Computed values

- Co8MoTiW2 (P3m1): DFT-PBEsol volume 11.6 Å³ per atom
- γ''-NbNi3, [001] axis strained uniaxially by +1%: DFT-PBEsol volume 11.9 Å³ per atom [measured: unstrained NbNi3 (I4/mmm): volume 12.14 Å³/atom (diffraction)]
- Ag3Ti4ZnZr4 (I4mm): SOGGA volume 18.2 Å³ per atom
- Al4CuNi (P3m1), -1% (10-10) biaxial strain: EAM (force field) volume 14.9 Å³ per atom
- Mo3W4 (I4/mmm): DFT-PBEsol volume 15.6 Å³ per atom
- BBr3 (P6_3/m), at p = 8 GPa: PET-OMat-S+D3(BJ) (machine-learned potential) volume 21.4 Å³ per atom
- Co2PtMn (Pmmm): DFT-PBEsol (remark: not the ground state) volume 11.5 Å³ per atom
- Ba5O14SrTi4 (Amm2), [001] axis strained uniaxially by +1%: CHGNet 0.3.0 (machine-learned potential) volume 14.6 Å³ per atom